Calculated properties

1. HfTiMoCu (P4mm): HSE06 computed E_gap 0.0 eV
2. Ba₂LaSbO₆ (Fm3̄m), using the Ba₂YSbO₆ cell parameters: DSH computed E_gap 7.4 eV
3. TiNbGe2As2 (P4mm): r²SCAN+SOC computed E_gap 0.0 eV
4. MgHg₃S₃Te (Pmn2₁): r2SCAN computed E_gap 0.7 eV
5. HfZrAg₂Cu₂Al₂ (P4̄m2): WC computed E_gap 0.0 eV
6. AgLiCdO₂ (C2/m): HSE06 computed E_gap 1.1 eV
7. ScNi₄Zn (F4̄3m): HSE06 computed E_gap 0.0 eV
8. alpha-tin, P = 1 GPa: LDA computed E_gap 0.0 eV [measured: Sn (α, Fd-3m) at ambient pressure: band gap 0.0 eV (300 K)]
9. GeZr2TiO8 (Cmm2): evGW0@r²SCAN computed E_gap 4.3 eV
10. Na₂PbCdCl₆ (R3), +1.5% [11̄00] uniaxial strain: PBEsol+D3 computed E_gap 3.6 eV
11. Nb₅Zn (P6̄2m), using the Zr₅Zn cell parameters: OFR2 computed E_gap 0.0 eV
12. NaAgF₂ (P6₃/mmc): r²SCAN+D4 computed E_gap 2.0 eV
13. MgO2 (Pa-3), -0.5% biaxial strain in the (001) plane: RS-DDH computed E_gap 8.2 eV [measured: MgO2 (Pa-3): optical gap 4.41 eV (nanostructure, UV-Vis absorption)]
14. AcBr2I (Cmcm): DD-r²SCANH computed E_gap 4.5 eV
15. LaCuGaAl₂ (Imm2): r2SCAN computed E_gap 0.0 eV
16. CdGaSbSe (R3m): TASK computed E_gap 1.1 eV
17. Cd₅Hg₃S₈ (P3m1): PBEsol computed E_gap 0.3 eV
18. HfMoGe (Pnma), (100) plane strained biaxially by +1.5%: HISS computed E_gap 0.0 eV
19. Ca₂C (Fm3̄m): HSE06 computed E_gap 0.8 eV
20. Ge₄SF₆ (R3), P = 3 GPa: LDA computed E_gap 2.4 eV
21. IrCu₃ (Pmmm), using the IrRh₃ cell parameters: PBEsol computed E_gap 0.0 eV
22. NaLiCu₂Br₄ (I222): HSE06 computed E_gap 3.6 eV
23. CaZrTiPt₂ (I4̄m2): HSE06 computed E_gap 0.0 eV
24. CaZn₃Au₄ (P4/mmm): HSE06 computed E_gap 0.0 eV
25. BaSrSc₂Se₆ (Cm): r²SCAN+D3(BJ) computed E_gap 1.9 eV
26. HgBe3S3Se (R3m): B3LYP computed E_gap 2.5 eV
27. HfTaMo₄ (Cmmm), using the TiTaMo₄ cell parameters: HSE06 computed E_gap 0.0 eV
28. Li₃Zr₃PdPt₂Ga₃ (Imm2): evGW0@r²SCAN computed E_gap 1.6 eV
29. Ti2GaN (R-3m): HSE06 computed E_gap 0.0 eV
30. Ba₂AgCu₂ (R3̄m): HSE12 computed E_gap 0.0 eV
31. AgCu₃Ga₂ (P3m1), using the AgCu₃Al₂ cell parameters: r²SCAN-L computed E_gap 0.0 eV
32. manganese trifluoride (MnF₃) (R3̄c), using the CoF₃ cell parameters: LDA computed E_gap 0.0 eV